Calculated properties

| compound | symmetry | theory | result | lab value |
|---|---|---|---|---|
| ordered Ga$_{0.5}$Al$_{0.5}$Sb | I$\bar{4}$2d | HSE06 | calculated minimum direct band gap 1.49 eV; calculated E$_{gap}$ with SO coupling 1.16 eV | - |
| O$_{3}$SnTi | R$\bar{3}$ | HSE06 | calculated minimum direct band gap 3.06 eV; calculated E$_{gap}$ with SO coupling 2.57 eV; mass per unit volume 4.11 g cm⁻³; formation energy with respect to competing phases 7 meV/atom | band gap = 1.82 eV (powder, diffuse reflectance) |
| O$_{4}$Pb$_{2}$Ti | P4$_{2}$/mbc | HSE06 | calculated minimum direct band gap 2.71 eV; calculated E$_{gap}$ with SO coupling 2.48 eV | - |
| GeLi$_{2}$Se$_{3}$ | Cmc2$_{1}$ | HSE06 | calculated minimum direct band gap 2.89 eV | - |